Simulation summary

* CaZrF6 (R-3): DFT (r2SCAN) (remark: without LO-TO splitting) highest Γ-point phonon frequency 628 1/cm [experiment: CaZrF6 (Fm-3m): highest zone-centre phonon = 637 cm⁻¹ (powder, 295 K, micro-Raman)]
* NbMoN2 (Pmc21): DFT-LDA (remark: doubtful: it includes the strain energy of another functional's geometry) formation energy from the elements -1.40 eV per atom
* MgMoO4 (I41/amd): r²SCAN+rVV10 effective mass of electrons 1.56 m₀
* Ni2B (I4/mcm, no. 140), -2% (001) biaxial strain: hybrid DFT (HSE06) cell volume per atom 8.3 Å³ per atom [experiment: unstrained Ni2B (I4/mcm): volume = 8.82 Å³/atom (diffraction)]
* ZrMoN (P31m, no. 157): DFT (r2SCAN) formation energy from the elements -0.92 eV per atom
* YSc2Al2N5 (I4/mmm, no. 139): DFT (r2SCAN) crystal density 4.511 g/cm³, mean nearest-neighbour distance 2.096 Å, a 3.177 Å, c 22.08 Å, average of the 6 shortest interatomic distances from the Al site 2.221 Å
* Sr2SiO4 (Fddd): DFT (r2SCAN) effective mass of electrons 0.43 m₀
* ZrZn2 (P-62m, no. 189): r²SCAN+SOC formation energy from the elements -0.32 eV per atom [experiment: ZrZn2 (Fd-3m): formation enthalpy = -148 kJ/mol (298 K)]